DFT results

At the hybrid DFT (HSE06) level, the scandium molybdenum oxide ScMo2O6 [#136] shows a formation energy per atom of -2.36 eV/atom. At the an estimate of Ce³⁺'s light (PBEsol ΔSCF and a learned potential's force constants) level, Lu2Sn2O7 [Fd-3m] shows an estimated ΔE_Stokes(Ce³⁺) of 0.38 eV and a predicted full width at half maximum of each of the two Ce³⁺ emission sub-bands at 300 K of 274 meV. At the r²SCAN+rVV10 level, ScSbS3 [#62] shows a formation energy per atom of -1.27 eV/atom. At the DFT (r2SCAN) level, CrB-type GaLa shows a surface energy of the most stable facet and termination of 0.55 J/m^2 and a WF of the most easily formed facet in its most stable termination of 2.53 eV. According to hybrid DFT (HSE06), antifluorite Mg2Si has a theoretical minimum direct band gap of 2.60 eV. Experimentally, Mg2Si (Fm-3m) has a smallest direct gap of 2.27 eV (antifluorite, E0 transition at k = 0, tentative assignment, electroreflectance). According to r²SCANh, Sn4Cd8TiGe3P16 [#82] has a formation energy per atom of -0.21 eV/atom. At the r²SCAN+rVV10 level, Ca3In2As4 [Pnnm] shows a calculated density of 4.70 g/cm³, a decomposition energy (negative if stable) of -16 meV atom⁻¹ and a cohesive energy of the solid of 3.73 eV/atom. When Ca3In2As4 (orthorhombic) is measured, the density is 4.69 g/cm³ (calculated from X-ray cell). According to DFT (r2SCAN), the (010) surface plane of nickel germanide Ni5Ge3 [#15] (no spin) has a surface energy γ of 1.63 J/m^2.